Calculated properties

When Ti4WRu3 in P4/mmm is calculated with PET-MAD-S 1.6 (machine-learned potential), the E_f is -0.64 eV/atom.
When LuTaS4 in P2/m is calculated with BEEF-vdW, the E_f is -1.39 eV/atom.
When LuScMn2Ru2Si2Ge2 in C222 ((1+1) SL) is calculated with HSE06 hybrid DFT (remark: doubtful: it includes the strain energy of another functional's geometry), the E_f is -0.66 eV/atom.
When gamma′-TiCo3 is calculated with DFT (PBEsol), the E_f is -0.29 eV/atom.
We ran DFT (PBEsol) on MnFe2 in Fmmm and found that its E_f is 0.05 eV/atom.
When ScGa2 in P6/mmm is calculated with SevenNet-0 (machine-learned potential), the E_f is -0.57 eV/atom.
We ran DFT-LDA on Cu2SiGeAs2S2 in R3m (1 + 1 superlattice) (remark: doubtful: it includes the strain energy of another functional's geometry) and found that its E_f is -0.28 eV/atom.
We ran DFT (PBEsol) on Cr6CuPt in Pm-3 ((1+1) SL) and found that its E_f is 0.08 eV/atom.
We ran SevenNet-0 (machine-learned potential) on VCoIrSi3 in R3m ((2+2) SL) and found that its E_f is -0.46 eV/atom.
When NbMoAs4 in P2/c ((2+2) SL) is calculated with MACE-MPA-0 (machine-learned potential), the E_f is -0.39 eV/atom.
When C15 ScAl2 in Fd-3m is calculated with r2SCAN meta-GGA, the E_f is -0.54 eV/atom. In experiments on it, the formation enthalpy is -141.6 kJ/mol (reaction calorimetry).
We ran HSE06 hybrid DFT on LaYScGaC in Pmmm ((1+1) SL) (remark: doubtful: it includes the strain energy of another functional's geometry) and found that its E_f is -0.52 eV/atom.
We ran HSE06 hybrid DFT on Cs2Au2TeSe in Amm2 ((1+1) SL) and found that its E_f is -0.83 eV/atom.
When BaSrMg2Co2Ga4 in P4/mmm ((2+2) SL) is calculated with HSE06 hybrid DFT (remark: doubtful: it includes the strain energy of another functional's geometry), the E_f is -0.16 eV/atom.
When YLuTa2N4 in P-3m1 ((1+1) SL) is calculated with DFT (PBEsol), the E_f is -1.69 eV/atom.
We ran MS-B86bl on TiPt2Se3S3 in R3 ((1+1) SL) (remark: doubtful: it includes the strain energy of another functional's geometry) and found that its E_f is -0.54 eV/atom.
When TiMoMgC in P63mc is calculated with OFR2 (remark: doubtful: it includes the strain energy of another functional's geometry), the E_f is -0.34 eV/atom.
When CsSnClBr2 in Amm2 is calculated with r2SCAN meta-GGA (remark: doubtful: it includes the strain energy of another functional's geometry), the E_f is -1.53 eV/atom.
We ran MACE-MPA-0 (machine-learned potential) on SrGeN in P4/nmm and found that its E_f is -0.60 eV/atom.
When TaTiMn4B2 in Amm2 ((1+1) SL) is calculated with r2SCAN meta-GGA (remark: doubtful: it includes the strain energy of another functional's geometry), the E_f is -0.31 eV/atom.
We ran DFT (PBEsol) on CsRhS2 in R-3m and found that its E_f is -0.80 eV/atom.
We ran PET-MAD-S 1.6 (machine-learned potential) on AlSiP in P3m1 and found that its E_f is -0.43 eV/atom.
We ran DFT (PBEsol) on CaAg2 in P6/mmm and found that its E_f is -0.24 eV/atom. Experimentally, CaAg2 (Imma) has a formation enthalpy of -72 kJ/mol (by solution calorimetry).
We ran DFT (PBEsol) on Sc4RuCuAgGa in R3m (1 + 1 superlattice) and found that its E_f is -0.48 eV/atom.
We ran vdW-DF-cx on AlGaSe2Te in R3m (remark: doubtful: it includes the strain energy of another functional's geometry) and found that its E_f is -0.56 eV/atom.
We ran DFT (PBEsol) on SrZn2Bi2 in I4/mmm and found that its E_f is -0.30 eV/atom.
When Ba2Pt2InSnGe4 in P4mm ((1+1) SL) is calculated with PET-MAD-S 1.6 (machine-learned potential), the E_f is -0.67 eV/atom.
We ran DFT (PBEsol) on VMnCr in Cmme ((2+2) SL) and found that its E_f is -0.13 eV/atom.
We ran PET-OMat-S (machine-learned potential) on MnCoRu4Sb2 in P4/mmm ((2+2) SL) (remark: not the ground state) and found that its E_f is 0.10 eV/atom.
When BaCoRhAs2 in I-4m2 is calculated with r2SCAN meta-GGA, the E_f is -0.77 eV/atom.
When Y2SeSF2 in P2/m ((1+1) SL) is calculated with PET-MAD-S 1.6 (machine-learned potential), the E_f is -3.25 eV/atom.
When HfRh2AsP in P-3m1 (2 + 2 superlattice) is calculated with PET-OMat-S (machine-learned potential), the E_f is -0.76 eV/atom.